GeNb₃C₃Sn [#25], +0.5% (001) biaxial strain
functional: r2SCAN+rVV10
maximum distance from C to its first-shell neighbors: 2.176 angstrom
strain along the (001) plane normal: -0.630 %

Mg2CdZn3Te6 [P3m1]
functional: r2SCAN+D4
remark: without LO-TO splitting
highest phonon wavenumber at q = 0 (without LO–TO splitting): 293 cm⁻¹

L10 VPt, uniaxial [001] strain of +1%
functional: DFT-PBEsol
computed bandgap energy: 0.00 eV

FeIr₇ [#225], at 20 GPa
functional: DFT-r2SCAN
remark: not the ground state; doubtful
electronic DOS in a window of about ±0.2 eV centered on the Fermi energy: 0.684 states/eV per atom

Y₂Fe₂BC [#74]
functional: DFT-HSE06
formation energy from the elements: 0.09 eV per atom

Ta₄V₂C₃ [#156]
functional: PET-OMAD-S (machine-learned potential)
compression modulus: 226 GPa

CaMg₂Ag₂ [#139]
functional: PET-OMat-S (machine-learned potential)
V/N: 23.8 Å^3/atom

Mg₄LaY [#216]
functional: DFT-r2SCAN
total EPC strength λ: 0.749
conduction-electron mean free path at 300 K: 3.101 nm

InAlPAs [#156], at 2 GPa
functional: DFT-PBEsol
remark: without LO-TO splitting
highest phonon wavenumber at q = 0 (without LO–TO splitting): 421 cm⁻¹

SrCaI₄ [#10], -2% (100) biaxial strain
functional: HSE06+D3
computed smallest direct gap: 4.741 eV
strain energy: 3.401 meV/atom
average in-plane normal stress (+ tensile, − compressive): -0.618 GPa

MgCd2ZnTe4 [I-4]
functional: DFT-HSE06
computed bandgap energy: 2.07 eV

W₂VSi₆ [#21]
functional: DFT-PBEsol
V/N: 13.0 Å^3/atom

LaScCS [#160]
functional: HSE12s
computed bandgap energy: 0.84 eV

Mg2GeO4 [Fd-3m], +2% biaxial strain in the (001) plane
functional: DFT-PBEsol
strain energy: 7.035 meV/atom
average in-plane normal stress (+ tensile, − compressive): 5.421 GPa

BaLa2O2 [I4/mmm], on the lattice of BaY2O2
functional: HISS
remark: without LO-TO splitting
highest phonon wavenumber at q = 0 (without LO–TO splitting): 465 cm⁻¹

beta-SrBr2 [Fm-3m]
functional: BEEF-vdW
lowest optical phonon frequency at Γ (imaginary shown as negative): 92.00 cm⁻¹

NaBiSe2 [R3m]
functional: DFT-HSE06
remark: doubtful: it includes the strain energy of another functional's geometry
formation energy from the elements: -0.76 eV per atom

Ru₂PtGa₄ [#139]
functional: DFT-PBEsol
electronic DOS in a window of about ±0.2 eV centered on the Fermi energy: 0.446 states/eV per atom
G_VRH: 70.55 GPa
polycrystalline Young's modulus (Hill): 187.1 GPa
elastic stiffness coefficient c11: 237.7 GPa
elastic stiffness coefficient c12: 152.5 GPa
elastic stiffness coefficient c13: 141.1 GPa

LiS₈ [#12]
functional: HSE06+D3(BJ)
formation energy from the elements: -0.19 eV per atom

KCO3 [R-3c]
functional: DFT-HSE06
V/N: 18.2 Å^3/atom
experimental value: KCO3 (P21/c): volume 15.33 Å³/atom (diffraction)

Cs2KMoCl6 [Fm-3m]
functional: DFT-r2SCAN
computed bandgap energy: 2.49 eV

Zr₄CN [#65]
functional: MS1
formation energy from the elements: -0.96 eV per atom

Mg₂HgZnTe₄ [#25]
functional: r2SCAN+D3(BJ)
computed bandgap energy: 1.46 eV

InGa3Sb4 [Pm]
functional: MACE-MPA-0+D3(BJ) (machine-learned potential)
G_VRH: 24.18 GPa
polycrystalline Young's modulus (Hill): 62.80 GPa
Hill-averaged Poisson ratio: 0.299
Vickers hardness predicted by an empirical model: 3.651 GPa
speed of sound (longitudinal, polycrystalline): 3.879 km s⁻¹
isotropic aggregate V_S: 2.079 km s⁻¹

ZrOsGe [#189]
functional: BEEF-vdW
V/N: 16.9 Å^3/atom

V3GaO8 [Cm], -1.2% uniaxial strain along [010]
functional: DFT-HSE06
magnetization M: 0.17 μ_B/atom

MgMnAu3Sn [R3m]
functional: DFT-PBEsol
remark: not the ground state
V/N: 18.8 Å^3/atom

SrGe [P21/m]
functional: SOGGA
V/N: 27.7 Å^3/atom
experimental value: SrGe (Cmcm): volume 28.46 Å³/atom (diffraction)

GaIn₄P₂As₃ [#44], +2% (001) biaxial strain
functional: SevenNet-l3i5+D3(BJ) (machine-learned potential)
lowest optical phonon frequency at Γ (imaginary shown as negative): 45.28 cm⁻¹

InB3N4 [P-43m]
functional: DFT (LDA)
remark: doubtful: it includes the strain energy of another functional's geometry
ΔH_mix relative to BN (F4̄3m) and InN (F4̄3m): 705.7 meV/atom

CsRbCd2As2 [P-3m1]
functional: TASK
electron band mass: 0.06 m0

ZrCoSi₂ [#166]
functional: PET-OMat-S (machine-learned potential)
formation energy from the elements: -0.73 eV per atom